Computed values

* chalcopyrite magnesium germanium diarsenide, pressure: 2 GPa: DFT-PBEsol hole mass (harmonic mean over directions) 0.153 m_e
* LuCuMgAs₂ (No. 156): DFT-r2SCAN electron effective mass 0.50 electron masses
* PdAuSb₂ (No. 164), pressure: 2 GPa: mBEEF volume 21 Å³ per atom
* uranium diarsenide (No. 62): AM05 calculated band gap 0.0 eV; vs experiment: UAs2 (P4/nmm): band gap = 0 eV (a metal, no gap)
* Ni₃AgCu₄In₄ (No. 156): DFT-PBEsol volume 15 Å³ per atom
* Sc2PtCu2 (I4/mmm): PET-MAD-S 1.6 (machine-learned potential) elastic constant C44 52.68 GPa, Poisson's ratio (Hill average) 0.324, longitudinal speed of sound in a polycrystal 4.505 km/s, transverse speed of sound in a polycrystal 2.301 km/s, elastic Debye temperature 304.8 K
* CoNiSi₂ (No. 4), +3.6% biaxial (010) strain at constant perpendicular cell length: DFT-r2SCAN energy relative to the unstrained cell 39.79 meV/atom, mean in-plane stress, positive in tension 15.13 GPa
* CoIr3 (Pm-3m), -1.2% biaxial strain in the (001) plane: DFT-r2SCAN density of states within about 0.2 eV of the Fermi level 1.347 states/eV per atom, mean Fermi velocity 4.175 10⁵ m/s, energy relative to the unstrained cell 7.516 meV/atom, mean in-plane stress, positive in tension -7.552 GPa
* MoAu₅ (No. 10), +1.6% biaxial (001) strain at constant perpendicular cell length: DFT-r2SCAN density of states within about 0.4 eV of the Fermi level 0.471 states/eV per atom, largest spin moment on one atom 2.385 μB
* Hg7S3Te4 (R3m): Stillinger-Weber (force field) elastic constant C44 15.44 GPa, Poisson's ratio (Hill average) 0.355, longitudinal speed of sound in a polycrystal 2.971 km/s, transverse speed of sound in a polycrystal 1.410 km/s, elastic Debye temperature 152.5 K
* Cu₂CdSiS₂Se₂ (No. 5): DFT-PBEsol (remark: doubtful) static dielectric constant 12
* CdGa4Sb4Se (R3m): PET-MAD-S 1.6 (machine-learned potential) bulk modulus 48 GPa
* Cd₃ZnS₂Te₂ (No. 160): DFT-r2SCAN hole mass (harmonic mean over directions) 0.293 m_e, shear modulus (Hill average) 17.58 GPa, Young's modulus (Hill average) 47.28 GPa, elastic constant C11 79.82 GPa, elastic constant C12 37.47 GPa
* VTi₂Pt₂S₁₀ (No. 164): DFT (LDA) density of states within about 0.4 eV of the Fermi level 0.337 states/eV per atom, spin polarisation near the Fermi level 30.59 %, largest spin moment on one atom 1.115 μB
* orthorhombic AgCNS (Pnnm): DFT-r2SCAN calculated band gap 2.7 eV; vs experiment: AgCNS (C2/c): band gap = 3.4 eV (powder, nanostructure, diffuse reflectance)
* NbSn (No. 139), +1.6% strain applied along the [001] axis: DFT-r2SCAN volume 23 Å³ per atom
* CsRbK4I6 (C2/m): PET-OMat-S (machine-learned potential) volume 50 Å³ per atom
* MgHf₂Pt₄Zn (No. 166): DFT-HSE06 formation energy -1.1 eV per atom
* Pt₁₀PbSi (No. 47): PET-MAD-S 1.6 (machine-learned potential) formation energy -0.1 eV per atom
* Sc4Fe (I4/m), -1.5% uniaxial strain along [001]: DFT-r2SCAN density of states within about 0.2 eV of the Fermi level 0.803 states/eV per atom, energy relative to the unstrained cell 1.782 meV/atom, uniaxial stress, positive in tension -2.020 GPa
* AgAl3P2Se2 (P-4m2), on the lattice of AgAl3As2Se2: DFT-PBEsol electron effective mass 0.15 electron masses
* Ca₂PdAu₃Cd₂ (No. 156), cell parameters taken from Ca₂PdAu₃In₂: MACE-MPA-0 (machine-learned potential) elastic constant C44 20.83 GPa, Poisson's ratio (Hill average) 0.337, longitudinal speed of sound in a polycrystal 3.004 km/s, transverse speed of sound in a polycrystal 1.491 km/s, elastic Debye temperature 176.3 K
* C₅H₅I₃GaN (No. 14): PET-MAD-S 1.6+D3(BJ) (machine-learned potential) shear modulus (Hill average) 5.02 GPa, Young's modulus (Hill average) 12.55 GPa, Poisson's ratio (Hill average) 0.249
* nickel cyanamide (No. 194), cell parameters taken from PbCN₂: vdW-DF-cx magnetic moment 0.5 μB per atom
* CuTeAsSe (No. 160): PET-MAD-S 1.6 (machine-learned potential) elastic constant C11 64.46 GPa, elastic constant C12 67.98 GPa, elastic constant C13 23.14 GPa, elastic constant C33 58.86 GPa, elastic constant C44 9.98 GPa
* Pb3C (Cmme): DFT-HSE06 calculated band gap 0.0 eV
* SnGe₄Pb₇ (No. 156): DFT-PBEsol formation energy 0.2 eV per atom
* AlGaNb2O8 (Cm): DFT (LDA) calculated smallest direct gap 3.772 eV
* Hf₂MnCdC (No. 123): SevenNet-l3i5 (machine-learned potential) elastic constant C44 42.81 GPa, highest zone-centre vibration of the computed cell 891.6 cm⁻¹, Poisson's ratio (Hill average) 0.332, longitudinal speed of sound in a polycrystal 4.158 km/s, transverse speed of sound in a polycrystal 2.087 km/s, elastic Debye temperature 275.5 K
* TiGe (No. 65), cell parameters taken from TiSi: DFT-HSE06 (remark: doubtful) mean Fermi velocity 5.549 10⁵ m/s
* distrontium stannate (No. 14), uniaxial ε_[010] = +1.6%, ε⊥ = 0: optB88-vdW (remark: doubtful) hole mass (harmonic mean over directions) 3.667 m_e
* WPt₅ (No. 123), pressure: 8 GPa: DFT-r2SCAN density of states within about 0.2 eV of the Fermi level 1.104 states/eV per atom